- trigonal Cu$_2$S (#164): r2SCAN+rVV10 cell volume per atom 14 Å3/atom; vs measured: Cu2S (P43212): volume = 15.02 Å³/atom (diffraction)
- monoclinic CrF$_2$ (#14): r2SCAN+U+rVV10 cell volume per atom 12 Å3/atom
- Cr2O3 (R-3): PBE+U volumetric mass density 4.85 g/cm3; vs measured: Cr2O3 (eskolaite, R-3c): density = 5.22 g/cm³
- orthorhombic LiTa$_2$WB$_6$ (#38): PBE heat of formation -0.5 eV per atom